Computed values

* iron gallium sulfide (Fe2Ga2S5) in P-3m1, no. 164: r²SCAN+rVV10 volume 18.9 Å³/atom
* Ba2FeCu3As4 in P42/mcm: r2SCAN volume 21.2 Å³/atom
* Ti29O14N21 in R-3: r2SCAN volume 10.1 Å³/atom
* Ga(OH)2F in P21/c, no. 14: HSE06 volume 8.5 Å³/atom
* platinum germanide (Pt11Ge6) in Imm2, no. 44: r2SCAN volume 16.1 Å³/atom
* cubic Laves phase ZrFe2: PBEsol volume 13.8 Å³/atom [measured: volume = 14.83 Å³/atom (diffraction)]
* YSiTe3 in R-3, no. 148: r2SCAN volume 34.9 Å³/atom
* Ba3PtZrSe2S4 in Cc, no. 9: HSEsol volume 26.4 Å³/atom
* Ba2AsF in P21/c, no. 14: HSE06+D3 volume 29.2 Å³/atom
* yttrium silver telluride (YAg5Te4) in P-1, no. 2: r²SCAN+rVV10 volume 26.3 Å³/atom
* rubidium tungsten oxide (Rb4W4O13) in Cmcm, no. 63: r2SCAN volume 13.2 Å³/atom
* KGdCu8Mg2Si4Te4Se12 in Pm, no. 6: r2SCAN volume 23.6 Å³/atom
* strontium bismuth oxide (Sr2Bi2O7) in Imma, no. 74: r2SCAN volume 15.2 Å³/atom
* silver scandium chloride (AgScCl4) in Cmmm, no. 65: r2SCAN volume 25.1 Å³/atom
* Ta8Mo4AsSe23 in Cm, no. 8: r²SCAN+rVV10 volume 21.5 Å³/atom
* Pa2ZrN3 in Immm: r2SCAN volume 14.9 Å³/atom
* lutetium oxysulphide in P-3m1, no. 164: r²SCAN+rVV10 volume 15.2 Å³/atom
* lithium cadmium gallium sulfide (LiCdGaS3) in Cc, no. 9: r²SCAN+rVV10 volume 21.4 Å³/atom
* titanium platinum carbide (Ti5Pt2C4) in R-3m, no. 166: r2SCAN volume 11.8 Å³/atom
* tin oxide (Sn5O8) in P21/c, no. 14: r²SCAN+rVV10 volume 14.2 Å³/atom
* Ca2Pd3O8 in R-3m: r2SCAN volume 12.9 Å³/atom
* Zn3Be8InTe12 in P1: r²SCANh volume 25.0 Å³/atom
* lanthanum scandium indium fluoride (LaSc7In8F48) in R-3, no. 148: r²SCAN0 volume 16.3 Å³/atom
* Ca6Ge8SbO24 in P1, no. 1: HSE06 volume 12.0 Å³/atom
* intermetallic WIr2 in Pnma, no. 62: r2SCAN volume 14.6 Å³/atom
* KBa7V4O16TeI in P1: r2SCAN volume 21.5 Å³/atom
* Ba3Cu2In2O5Se2 in I4/mmm, no. 139: r2SCAN volume 17.9 Å³/atom
* sodium bismuth scandium telluride (Na2BiScTe4) in P2/m, no. 10: r²SCAN+rVV10 volume 30.5 Å³/atom
* Hf3GeO8 in I-42m, no. 121: r2SCAN volume 10.8 Å³/atom
* intermetallic Ni4Rh in I4/m, no. 87: r2SCAN volume 11.3 Å³/atom
* yttrium chromium tungsten oxide (Y11CrW12O48) in P2/m, no. 10: r²SCAN+U volume 12.8 Å³/atom
* holmium nickel silicide (HoNiSi2) in Immm, no. 71: r2SCAN volume 15.9 Å³/atom